First-principles data

Zn$_2$ScNO$_2$ (Cmc2$_1$, #36) / MACE-MPA-0 (machine-learned potential) (remark: without LO-TO splitting) / top optical phonon 550 cm⁻¹
Ca$_2$MgPAs (Cmc2$_1$, #36), +1.6% (010) biaxial strain / r²SCAN (remark: without LO-TO splitting) / top optical phonon 340 cm⁻¹
Zn$_3$PBrI$_2$ (Pm, #6) / GGA-PBEsol (remark: without LO-TO splitting) / top optical phonon 390 cm⁻¹
Tl3InP2As2 (C2) / GGA-PBEsol (remark: without LO-TO splitting) / top optical phonon 302 cm⁻¹
Sc$_2$Sn (P6$_3$/mmc, #194) / HSE06 (remark: without LO-TO splitting) / top optical phonon 247 cm⁻¹
NbMoGe$_4$ (C2/m, #12) / SevenNet-0 (machine-learned potential) (remark: without LO-TO splitting) / top optical phonon 199 cm⁻¹
silica (Pna2$_1$, #33) / rigid-ion Morse (force field) (remark: doubtful; without LO-TO splitting) / top optical phonon 1112 cm⁻¹ [lab value: SiO2 (rutile (stishovite), P42/mnm): highest zone-centre phonon 967 cm⁻¹ (Raman scattering)]
AlB2-type HfB2 (P6/mmm), +2% uniaxial strain along [1-100], other dimensions held / HSE06 (remark: without LO-TO splitting) / top optical phonon 822 cm⁻¹
Ba$_2$ScTiO$_6$ (Fm-3m, #225) / SevenNet-l3i5 (machine-learned potential) (remark: without LO-TO splitting) / top optical phonon 699 cm⁻¹
Cu$_2$SnSiO$_6$ (Pmm2, #25) / HSE06+D3(BJ) (remark: not the ground state; without LO-TO splitting) / top optical phonon 989 cm⁻¹
TaNb2Pd3 (P4/mmm) / SG4 (remark: without LO-TO splitting) / top optical phonon 212 cm⁻¹
H$_4$SnNCl$_3$ (R3, #146) / rVV10 (remark: doubtful: it relaxed to a cell whose proportions differ from the given one's by over 8%; without LO-TO splitting) / top optical phonon 3295 cm⁻¹
Cs$_2$SrCdCl$_6$ (Fm-3m, #225), (110) biaxial strain, ε$_∥$ = +1.6%, ε$_⊥$ = 0 / r²SCAN (remark: without LO-TO splitting) / top optical phonon 269 cm⁻¹
MgGeP$_2$O$_8$ (C2/m, #12) / GGA-PBEsol (remark: without LO-TO splitting) / top optical phonon 1221 cm⁻¹
wurtzite cadmium selenide (P6$_3$mc, #186), +1.5% strain along [11-20], no Poisson relaxation / r²SCAN (remark: without LO-TO splitting) / top optical phonon 180 cm⁻¹
delafossite CuInO2 (R-3m), +3.6% shear strain between [11-20] and [1-100] / PBEsol+D3(BJ) (remark: without LO-TO splitting) / top optical phonon 672 cm⁻¹ [lab value: unstrained CuInO2 (3-layer polytype, R-3m): highest zone-centre phonon 678 cm⁻¹ (powder, Raman)]
AlScGe$_2$O$_7$ (C2, #5) / GGA-PBEsol (remark: without LO-TO splitting) / top optical phonon 918 cm⁻¹
Cd2AsI (I-42d) / PBEsol+D3 (remark: without LO-TO splitting) / top optical phonon 276 cm⁻¹
MnFe2Ni (R-3m) / MEAM (force field) (remark: without LO-TO splitting) / top optical phonon 259 cm⁻¹
SrPtAl$_2$ (R3m, #160) / GGA-PBEsol (remark: without LO-TO splitting) / top optical phonon 355 cm⁻¹
HfRuI$_6$ (P-31m, #162), +0.75% (0001) biaxial strain / LDA (remark: without LO-TO splitting) / top optical phonon 214 cm⁻¹
ZrSi$_3$C$_4$ (Amm2, #38) / r²SCAN (remark: without LO-TO splitting) / top optical phonon 849 cm⁻¹
chalcopyrite cadmium germanium phosphide, (110) biaxial strain, ε$_∥$ = -3%, ε$_⊥$ = 0 / HISS (remark: without LO-TO splitting) / top optical phonon 446 cm⁻¹
magnesium selenide (P4$_2$/mnm, #136) / r²SCAN (remark: without LO-TO splitting) / top optical phonon 316 cm⁻¹